DFT results

| Crystal | Symmetry | System | measured | Functional | Remark | Result |
|---|---|---|---|---|---|---|
| BiAs3S6 | P21/m | - | - | M06-HF | - | calculated band gap 5.21 eV |
| RbSnAs | P3m1 | - | - | GGA-PBEsol | - | hole mass (harmonic mean over directions) 0.280 m_e; shear modulus (Hill average) 15.05 GPa; Young's modulus (Hill average) 38.10 GPa; elastic constant C11 56.71 GPa; elastic constant C12 15.94 GPa |
| Al8Ge | I4/mmm | - | - | PET-MAD-S 1.6 (machine-learned potential) | without LO-TO splitting | highest zone-center phonon frequency 285 cm⁻¹ |
| ordered AgAlSTe0.5Se0.5 | P1 | - | - | B3PW91 | - | calculated band gap 2.79 eV |
| Al2C | P-3m1 | - | - | r²SCAN+D3(BJ) | - | lowest optical phonon at the zone centre (negative if imaginary) 299.8 cm⁻¹ |
| AgGeP | R3m | - | - | WC | - | calculated band gap 0.00 eV |
| YNi3Au2 | P6/mmm | - | - | LDA | - | density of states within about 0.2 eV of the Fermi level 0.857 states/eV per atom |
| SrZrP2O8 | C2/m | - | - | HSE06 | - | volume 14.2 Å³ per atom |
| InGa3As3N | Pm | - | - | GGA-PBEsol | - | lowest optical phonon at the zone centre (negative if imaginary) 50.00 cm⁻¹ |
| Ag2NbAsO6 | P-1 | - | - | AM05 | - | hole mass (harmonic mean over directions) 2.526 m_e |
| La2Pd2O3N | Fmmm | at the lattice parameters of La2Ni2O3N | - | r²SCAN | without LO-TO splitting | highest zone-center phonon frequency 887 cm⁻¹ |
| SrAsH | P21/m | -1.6% (010) biaxial strain | - | DD-RSH-CAM | - | calculated band gap 1.37 eV |
| Ba2Bi2O2Te3 | C2/m | - | - | SevenNet-0 (machine-learned potential) | - | formation energy -1.39 eV per atom |
| Ru5Ge | P2/m | - | - | r²SCAN+SOC | - | volume 13.8 Å³ per atom |
| VPd2Au | P4/mmm | - | - | LAK | - | density of states within about 0.2 eV of the Fermi level 0.914 states/eV per atom; mean Fermi velocity 3.818 10⁵ m/s |
| Zn2Cd3Te5 | I-4m2 | - | - | PET-OMat-S (machine-learned potential) | - | elastic constant C44 22.29 GPa; Poisson's ratio (Hill average) 0.312; longitudinal speed of sound in a polycrystal 3.264 km/s; transverse speed of sound in a polycrystal 1.705 km/s; elastic Debye temperature 176.2 K |
| C40 CrSi2 | P6222 | - | C44 149.1 GPa (single crystal), Poisson's ratio 0.18, Debye temperature 793 K (single crystal, from elastic constants, from the single-crystal elastic constants of Nakamura) | PET-OMAD-S (machine-learned potential) | - | elastic constant C44 129.4 GPa; Poisson's ratio (Hill average) 0.214; longitudinal speed of sound in a polycrystal 8.704 km/s; transverse speed of sound in a polycrystal 5.248 km/s; elastic Debye temperature 763.3 K |
| ordered Sn0.3Si0.7 | Imm2 | - | - | LDA | - | volume 23.6 Å³ per atom |
| ScRhFeCd | F-43m | - | - | HISS | - | density of states within about 0.2 eV of the Fermi level 0.795 states/eV per atom; spin polarisation near the Fermi level -52.02 %; largest spin moment on one atom 3.117 μB |
| AlHfBi | P4/nmm | - | - | PET-OMat-S (machine-learned potential) | - | elastic constant C44 29.39 GPa; Poisson's ratio (Hill average) 0.338; longitudinal speed of sound in a polycrystal 3.204 km/s; transverse speed of sound in a polycrystal 1.584 km/s; elastic Debye temperature 184.9 K |
| Mn3Co4Si | I4/mmm | - | - | r²SCAN | - | lowest optical phonon at the zone centre (negative if imaginary) 208.9 cm⁻¹ |
| Ba2Cd | C2/m | - | - | HISS | - | calculated band gap 0.00 eV |
| chalcopyrite CuTlSe2 | - | - | formation enthalpy -97.22 kJ/mol, or -0.2519 eV/atom (298 K, EMF with liquid electrolyte) | LDA | - | formation energy -0.14 eV per atom |
| ordered AlP0.25As0.75 | R3m | - | - | GGA-PBEsol | - | elastic constant C13 40.11 GPa; elastic constant C33 147.0 GPa; elastic constant C44 36.00 GPa; Poisson's ratio (Hill average) 0.271; Vickers hardness (empirical estimate) 6.175 GPa; longitudinal speed of sound in a polycrystal 6.199 km/s |
| ordered Mg0.5Zn0.5O | R3m | +2% (0001) biaxial strain | - | GGA-PBEsol | - | lattice constant a 3.299 Å; lattice constant c 15.47 Å; density 4.156 g/cm³; mean distance to the nearest neighbour 1.981 Å; shortest distance from Mg to its first shell of neighbours 1.985 Å; longest distance from Mg to its first shell of neighbours 1.988 Å |
| Ti2CuAl3 | R-3m | +2.25% biaxial strain in (11-20), no Poisson relaxation | - | r²SCAN+D3(BJ) | - | density of states within about 0.2 eV of the Fermi level 0.456 states/eV per atom; spin polarisation near the Fermi level -42.48 %; largest spin moment on one atom 0.829 μB; energy relative to the unstrained cell 14.88 meV/atom; mean in-plane stress, positive in tension 6.790 GPa |
| SrPbSb2O4Cl2 | Amm2 | - | - | GGA-PBEsol | - | bulk modulus 55 GPa |
| BaPt2Cd2 | I4/mmm | at 3 GPa | - | r²SCAN | - | calculated band gap 0.00 eV |
| Ni3Si | Pm-3m | -1% uniaxial strain along [110] | - | r²SCAN | - | density of states within about 0.2 eV of the Fermi level 0.542 states/eV per atom; mean Fermi velocity 1.590 10⁵ m/s; energy relative to the unstrained cell 1.065 meV/atom; uniaxial stress, positive in tension -3.408 GPa |
| SnPtS4 | P3m1 | 2 + 2 superlattice | - | r²SCAN+D3(BJ) | - | mean lattice thermal conductivity at 300 K 36.12 W/(m K); lattice thermal conductivity across the c axis at 300 K 53.64 W/(m K); lattice thermal conductivity along the c axis at 300 K 1.081 W/(m K); mean lattice thermal conductivity at 300 K with a single isotope of each element 37.49 W/(m K) |
| KRb2VO4 | I-42m | at 2.5 GPa | - | r²SCAN | without LO-TO splitting | highest zone-center phonon frequency 839 cm⁻¹ |
| hexagonal ZnTe | P63mc | - | ZnTe (F-43m): highest zone-centre phonon 176.8 cm⁻¹ (inelastic neutron scattering at room temperature) | r²SCAN | without LO-TO splitting | highest zone-center phonon frequency 177 cm⁻¹ |